Experiment gives unstrained SnBr2 (Pnma) a band gap of 3.5 eV (single crystal, 300 K, optical absorption). HSE predicts that tin(II) bromide (SnBr2) (Pnma) (under uniaxial strain of -1.5% in the [001] direction) has a calculated smallest direct gap of 3.190 eV.
HSE predicts that F6 P1 Tl1 (R-3) has a calculated smallest direct gap of 7.381 eV and a hole mass (harmonic mean over directions) of 3.669 m_e.
HSE gives BaLuCuS3 (Cmcm) a calculated smallest direct gap of 2.357 eV.
HSE predicts that ordered Al2S0.5Se2.5 (C2/m) has a calculated smallest direct gap of 1.432 eV.
evGW@r2SCAN gives Pb3CdSe4 (I4/mmm) a calculated smallest direct gap of 0.733 eV and a median energy of the optical transitions of 3.072 eV.
v2-sregTM gives ordered Ba0.5Ca0.5TiO3 (P4/mmm) a calculated smallest direct gap of 2.074 eV.
WC predicts that ordered PbCdS0.5Se1.5 (Cm) (external pressure of 1.5 GPa) has a calculated smallest direct gap of 0.832 eV.
r²SCAN gives As1 F1 O1 (Cc) (external pressure of 4 GPa) a calculated smallest direct gap of 4.546 eV.
rev-vdW-DF2 gives I7 Nb3 Te1 (P3m1) (under uniaxial strain of -1.6% in the [11-20] direction) a calculated smallest direct gap of 0.402 eV.
HSE predicts that Ge1 Hf1 S4 (I4_1/a) has a calculated smallest direct gap of 1.441 eV.
evGW0@PBEsol predicts that dry ice (carbon dioxide) (external pressure of 1.5 GPa) has a calculated smallest direct gap of 11.07 eV.
Experimentally, unstrained Ag2ZnSiS4 (Pc) has an optical gap of 3.28 eV. SCAN0 gives wurtzite-kesterite Ag2ZnSiS4 (under uniaxial strain of +1.5% in the [010] direction) a calculated smallest direct gap of 3.985 eV.